At the r2SCAN+SOC level, trigonal PtSiCSn in P3m1, trigonal (3 GPa) shows a density of states within about 0.2 eV of the Fermi level of 0.312 states/eV per atom.
At the GGA-PBE level, C14 Laves phase Cr2Ti shows a volume of 13.4 Å³ per atom. Experiment gives it a volume of 14.05 Å³/atom (diffraction).
At the r²SCAN level, monoclinic Ni2CoHfSi4 in Pm, monoclinic shows a density of states within about 0.2 eV of the Fermi level of 0.475 states/eV per atom.
According to r²SCAN, Sr2HfZrO6 in Fm-3m has a mean electron effective mass of 0.50 electron masses.
According to EAM (force field), tetragonal Al2NiCo in P4/mmm, tetragonal (4.5 GPa) (remark: without LO-TO splitting) has a highest zone-center phonon frequency of 380 cm⁻¹.
According to LDA (VWN), CoNi2Si6 in Immm has a density of states at the Fermi level of 0.147 states/eV per atom.
At the HSE06@PBE level, trigonal Sn3Mg3S5Se in P3m1, trigonal shows a theoretical band gap of 0.38 eV.
At the GGA-PBE level, rhombohedral NbNaO3 in R3m, rhombohedral (under biaxial strain of +2.4% in the (11-20) plane) shows a theoretical band gap of 2.47 eV. Measurements on unstrained NbNaO3 (orthorhombic perovskite, Pbcm) find a band gap of 3.45 eV.
According to HSE06@PBE, kappa-Al2O3 (strained +4.5% in shear between [001] and [010]) has a theoretical band gap of 6.68 eV. When unstrained Al2O3 (α (sapphire), R-3c) is measured, the band gap is 8.8 eV.
According to PBE0@PBE, tetragonal SnHfLaNaO6 in I-4, tetragonal (uniaxially strained by +1.6% along [110], zero transverse strain) has a theoretical smallest direct gap of 6.745 eV.
According to PBE0@PBE, a nanosheet of GaInTe2 (remark: doubtful) has an ionization potential of 6.12 eV.
According to PET-OMAD-S+D3(BJ) (machine-learned potential), CuAlBr4 in Cmmm has a formation energy of -0.94 eV per atom.
According to LDA, tetragonal GeBiGaSe4 in I-4m2, tetragonal has a formation energy of -0.16 eV per atom.
According to MACE-MPA-0 (machine-learned potential), orthorhombic TaOTe in Cmmm, orthorhombic has a volume of 18.8 Å³ per atom.
At the GGA-PBE level, tetragonal NbTaAl2Pb4O12 in I4/mmm, tetragonal shows a formation energy of -2.14 eV per atom.
At the r2SCAN+rVV10 level, Li2MgNb2O7 in I4/mmm shows a mean electron effective mass of 0.46 electron masses.
At the WC level, tetragonal AgLi4I5 in I4/mmm, tetragonal shows a hole mass (harmonic mean over directions) of 0.443 m_e.
At the rev-vdW-DF2 level, TiHfSe4 in P-3m1 shows a volume of 23.1 Å³ per atom.
At the rigid-ion Morse (force field) level, orthorhombic TiCaO3 in Pnma, orthorhombic (-0.5% [001] uniaxial strain) shows a volume of 11.2 Å³ per atom. In experiments on unstrained TiCaO3 (Pnma), the volume is 11.17 Å³/atom (298 K, diffraction).
At the GGA-PBEsol level, high quartz (SiO2) (uniaxially strained by +1.5% along [1-100], zero transverse strain) shows a mean distance to the nearest neighbour of 1.622 Å, a shortest distance from Si to its first shell of neighbours of 1.621 Å and a longest distance from Si to its first shell of neighbours of 1.623 Å.
According to PET-OMat-S (machine-learned potential), tetragonal Cr2WMoN2 in P4mm, tetragonal has an elastic constant C44 of 109.9 GPa, a Poisson's ratio (Hill average) of 0.309, a longitudinal speed of sound in a polycrystal of 6.769 km/s, a transverse speed of sound in a polycrystal of 3.557 km/s and an elastic Debye temperature of 537.7 K.
According to LDA, hexagonal NbO2 in P63/mmc, hexagonal has a volume of 12.1 Å³ per atom. When NbO2 (I41/a) is measured, the volume is 11.72 Å³/atom (diffraction).
At the PBE+D3(BJ) level, trigonal ScSe in P-3m1, trigonal shows a lattice constant a of 3.759 Å, a lattice constant c of 21.29 Å, a density of 4.740 g/cm³, a mean distance to the nearest neighbour of 2.654 Å, a shortest distance from Se to its first shell of neighbours of 2.588 Å and a longest distance from Se to its first shell of neighbours of 2.796 Å.
According to GGA-PBE, Mg5Zn2O7 in C2/m has a volume of 9.8 Å³ per atom.